First-principles data

InGa5P3As3 in Cm | DFT-PBEsol | ρ_calc: 4.869 g/cm3 | average nearest-neighbor distance: 2.401 angstrom | unit-cell parameter a: 14.73 angstrom | lattice parameter b: 3.965 angstrom | lattice constant c: 9.484 angstrom | conventional unit-cell parameter β: 106.0 deg
GeSb2Se2Te2 in R3m | rev-vdW-DF2 (remark: without LO-TO splitting) | maximum zone-center phonon frequency (no LO-TO splitting): 183 cm-1
Ta3Nb3Fe7 in R3m | SevenNet-l3i5 (machine-learned potential) | volume: 14.1 Å³ per atom
Pt (platinum) in Cmcm | SevenNet-0 (machine-learned potential) | volume: 15.7 Å³ per atom; vs experiment: Pt (Fm-3m): volume = 15.08 Å³/atom (diffraction)
rutile titania(110) in P4_2/mnm, 6.4 Å thin film | Buckingham (force field) | surface energy per unit area: 1.72 J/m2; vs experiment: TiO2 (rutile, P42/mnm): mean surface energy = 2.2 J/m² (surface enthalpy)
wurtzite cadmium(II) telluride(10-10), 4.0 Å thin film | DFT-PBE | average nearest-neighbor distance: 2.786 angstrom | slab thickness d between the centres of the outermost atoms: 2.070 angstrom | minimum atomic pair distance r_min: 2.786 angstrom
PtNiGeSi(110) in P4mm, 9.5 Å thin film | PET-OMat-S (machine-learned potential) | surface energy per unit area: 0.68 J/m2
2H-WS2 in P63/mmc, sheet, 4 layers | DFT (LDA) | electron affinity: 4.28 eV; vs experiment: WS2 (R3m): electron affinity = 3.62 eV (film, 1 layer, inverse photoemission with UPS)
TaNbC2 in P-6m2 | DFT (LDA) | electronic DOS in a window of about ±0.4 eV centered on the Fermi energy: 0.423 states/eV per atom
InGaAs2 in Pmc21 | AM05 (remark: doubtful: it includes the strain energy of another functional's geometry) | formation energy per atom: -0.25 eV/atom
V2MnGaO6 in R3 | DFT (LDA) | electronic DOS in a window of about ±0.4 eV centered on the Fermi energy: 0.484 states/eV per atom | electron spin polarization in an energy window around EF: 79.34 % | largest single-site spin moment (m_max): 4.061 μB
TiS2 in P-3m1, sheet, 1 layer | WC | calculated band gap: 0.00 eV; vs experiment: TiS2 (P-3m1): band gap = 1.0 eV (film, 1 layer, ARPES)
LiAlS2 (lithium aluminum disulfide) in R3m, (11-20)-oriented surface, 5.7 Å thin film | PET-OMAD-S (machine-learned potential) | surface energy per unit area: 0.46 J/m2
TiNbRuAl2 in I4mm | DFT-r2SCAN | formation energy per atom: -0.46 eV/atom
γ-GaSe in R3m | DFT (LDA) | formation energy per atom: -0.54 eV/atom; vs experiment: GaSe (phase not stated): formation enthalpy = -158.99 kJ/mol (298 K)
BiSb5Te9 in P1, neutral Te vacancy (site 4 of 9), 30-atom cell, from the pure elements | MACE-MPA-0+D3(BJ) (machine-learned potential) | defect formation enthalpy ΔHf: 1.45 eV